| formula | symmetry | system | functional | volume [Å³/atom] | expt. |
|---|---|---|---|---|---|
| α-LiAlO₂ | - | uniaxial strain ∥ [11̄00]: +2.4% | rigid-ion Morse (force field) | 8 | unstrained LiAlO2 (P41212): volume 10.52 Å³/atom (diffraction) |
| TiNiGa | P-62m | - | r2SCAN | 14 | volume 14.08 Å³/atom (diffraction) |
| monoclinic In₂NAs | Cm | - | r2SCAN | 21 | - |
| orthorhombic titanium hafnium molybdenum silicide Ti₂HfMoSi₄ | Pmm2 | pressure: 4 GPa | PBE | 15 | - |
| orthorhombic strontium phosphide Sr₃P₄ | Fdd2 | - | PBEsol | 25 | volume 25.90 Å³/atom (diffraction) |
| orthorhombic magnesium cadmium mercury selenide MgCdHg₂Se₄ | Pmm2 | - | PBE | 29 | - |
| cubic perovskite KSnI3 | Pm-3m | - | r2SCAN | 48 | - |
| rhombohedral Au-Sn-Bi compound Au₄SnBi | R3 | pressure: 8 GPa | PET-MAD-S 1.6 (machine-learned potential) | 20 | - |